| Formula | Symmetry | Method | Theoretical energy band gap [eV] | expt. |
|---|---|---|---|---|
| NaYS2 | R-3m | WC | 2.1 | NaYS2 (R-3m): band gap 4.01 eV (doped, band edge in photoluminescence excitation) |